DFT results

We ran DFT-HSE06 on a neutral Sb vacancy (site 3 of 5) in In6AsSb5 (space group C2) (36-atom cell) and found that its theoretical widest gap near the Fermi level is 0.449 eV and its theoretical gap between filled and empty levels is 0.000 eV.
We ran HSEsol on RhTiP (space group P31m) and found that its density of states within about 0.4 eV of the Fermi level is 0.405 states/eV per atom.
When Al6CoRh2Ru3 (space group Immm) is calculated with N12, the density of states within about 0.4 eV of the Fermi level is 0.469 states/eV per atom.
We ran SevenNet-0+D3(BJ) (machine-learned potential) on ZnCd4S4Se (space group P1) and found that its transverse speed of sound in a polycrystal is 1.745 km/s and its elastic Debye temperature is 201.7 K.
Experimentally, CuSbS2 (Pnma) has a volume of 20.69 Å³/atom (diffraction). We ran DFT-r2SCAN on chalcostibite copper antimony disulfide and found that its volume is 20.9 Å³ per atom.
When neutral V_O (site 3 of 3) in NbLi5O5 (space group C2/c) (pure-element reservoirs, 44-atom supercell) is calculated with DFT-PBEsol, the formation energy is 6.12 eV.
We ran DFT-HSE06 on the (001) surface plane of Pb5SSe4 (space group I4/m) (12.1 Å thick) (remark: doubtful: it includes the strain energy of another functional's geometry) and found that its surface energy is 0.14 J/m².
When the (010) surface plane of Sn5In2 (space group Immm) (11.2 Å thick) is calculated with DFT-PBEsol, the work function is 4.06 eV.